Computed values

[r²SCAN] rhombohedral Gd₂Ni₇ (space group R3̄m): atomic volume = 13.9 A^3/atom [experiment: volume 14.26 Å³/atom (diffraction)]
[r2SCAN+U] orthorhombic Ba₃MnO₄ (space group Immm): atomic volume = 20.9 A^3/atom
[r2SCAN+rVV10] cubic Cs₂Pb₂O₃ (space group I2₁3): atomic volume = 26.1 A^3/atom
[r²SCAN] triclinic K₃MnO₃ (space group P1̄): atomic volume = 18.0 A^3/atom [experiment: K3MnO3 (P21/c): volume 18.13 Å³/atom (diffraction)]